DFT results

Task: estimate the hybrid DFT (HSE06) result for NiBa₃O₄ [R3̄c] (+2% axial strain in the [0001] direction).
Answer: theoretical energy gap 3.49 eV

Task: estimate the DFT (r2SCAN) result for RuCrV₂N₄ [P3m1] (-2.4% axial strain in the [11̄00] direction).
Answer: theoretical energy gap 0.00 eV

Q: What does DD-RSH-CAM give for ZnBr₂ (zinc bromide) [P3̄m1]?
A: The theoretical energy gap is 5.38 eV.

Q: What does HSEsol give for MoPbF₆ [I4/m]?
A: The theoretical energy gap is 2.15 eV.

Q: What does hybrid DFT (HSE06) give for C₅Cl₃MnO₅Sn [P2₁/c] (under biaxial strain of +1% in the (001) plane)?
A: The theoretical energy gap is 4.68 eV.

Q: What does DFT (r2SCAN) give for Au₄Y₄SiGe₃ [Cm] (under biaxial strain of -1.2% in the (010) plane)?
A: The theoretical energy gap is 0.00 eV.

Task: estimate the DFT (PBEsol) result for Zr6CN5 [C2/m] (+2% uniaxial strain along [010], other dimensions held).
Answer: theoretical energy gap 0.00 eV

Q: What does TM give for MoSi₂C₃ [Cmc2₁]?
A: The theoretical energy gap is 0.00 eV.

Q: What does hybrid DFT (HSE06) give for TaHfTi₂C₂N₂ [C2/m]?
A: The theoretical energy gap is 0.00 eV.

Q: What does DFT (PBEsol) give for IrCr₅ [P4/mmm] (2 GPa)?
A: The theoretical energy gap is 0.00 eV.

Q: What does DFT (LDA) give for TiHf₂SiO₈ [Cmm2]?
A: The theoretical energy gap is 2.02 eV.

Task: estimate the DFT (LDA) result for RuSc₄ [I4/m].
Answer: theoretical energy gap 0.00 eV

Task: estimate the HSEsol result for Al₇As₃Sb₄ [R3] (keeping the Ga₇As₃Sb₄ lattice).
Answer: theoretical energy gap 1.74 eV

Task: estimate the GW (G₀W₀@r2SCAN) result for GaIn₃PAs₃ [Cm] (under biaxial strain of +1% in the (001) plane).
Answer: theoretical energy gap 0.49 eV

Q: What does hybrid DFT (HSE06) give for Ag2CuNTe4 [I-42m]?
A: The theoretical energy gap is 0.00 eV.

Task: estimate the rev-vdW-DF2 result for Hg₂Cd₂STe₃ [P3m1] (under biaxial strain of +0.5% in the (0001) plane).
Answer: theoretical energy gap 0.00 eV

Task: estimate the hybrid DFT (HSE06) result for KScS2 [P63/mmc].
Answer: theoretical energy gap 2.85 eV

Task: estimate the M08-HX result for GaBP₂ [P3m1].
Answer: theoretical energy gap 3.03 eV

Task: estimate the r2SCAN+rVV10 result for BiLa₂As [P4/mmm] (0.5 GPa).
Answer: theoretical energy gap 0.00 eV

Task: estimate the RS-DDH result for TlRb₂PO₄ [Imm2] (keeping the K₂TlPO₄ lattice).
Answer: theoretical energy gap 6.25 eV

Task: estimate the DSH result for carbon dioxide phase III (6 GPa).
Answer: theoretical energy gap 11.40 eV

Task: estimate the hybrid DFT (HSE06) result for SnPbMgTe₃ [P3m1] (uniaxially strained by +3% along [0001], zero transverse strain).
Answer: theoretical energy gap 0.37 eV

Q: What does hybrid DFT (HSE06) give for SiC [P3m1]?
A: The theoretical energy gap is 2.67 eV.
Measurements on SiC (4H, P63mc) find a band gap of 3.27 eV (indirect).

Q: What does DFT (r2SCAN) give for RhMgSi₂ [P2₁/m]?
A: The theoretical energy gap is 0.00 eV.

Task: estimate the rev-vdW-DF2 result for α-bismuth selenide.
Answer: theoretical energy gap 0.17 eV
Experimentally, it has a band gap of 0.27 eV (tetradymite, 298 K).

Task: estimate the r2SCAN+D3(BJ) result for NbSn2S6 [C2/m] (-3% uniaxial strain along [001]).
Answer: theoretical energy gap 0.00 eV

Task: estimate the DFT (PBEsol) result for ordered HfS₀.₅Se₁.₅ [P3m1] (under biaxial strain of -3% in the (0001) plane).
Answer: theoretical energy gap 0.00 eV
In experiments on unstrained HfS0.5Se1.5 (alloy, P-3m1), the band gap is 1.35 eV (300 K, optical absorption edge).

Q: What does TPSS give for C10H8Br2F2N2Ni [P-1] (at 0.5 GPa)?
A: The theoretical energy gap is 1.41 eV.

Task: estimate the hybrid DFT (HSE06) result for Pt₃AgCa₂ [R3̄m].
Answer: theoretical energy gap 0.00 eV

Task: estimate the GW (G₀W₀@PBE) result for TiSSe [I2₁2₁2₁] (-1% axial strain in the [010] direction).
Answer: theoretical energy gap 2.17 eV

Task: estimate the DFT (r2SCAN) result for HgCu₂GeSeTe₃ [Cm].
Answer: theoretical energy gap 0.00 eV

Task: estimate the hybrid DFT (HSE06) result for Hg₅MgS₂Te₄ [P3m1].
Answer: theoretical energy gap 0.00 eV